Benchmark for C5H10Cl2CuN4 (P-1)

Volume. Calculations give 10.7 Å³/atom with r²SCAN+rVV10. In the lab it is 11.46 Å³/atom (293 K, diffraction).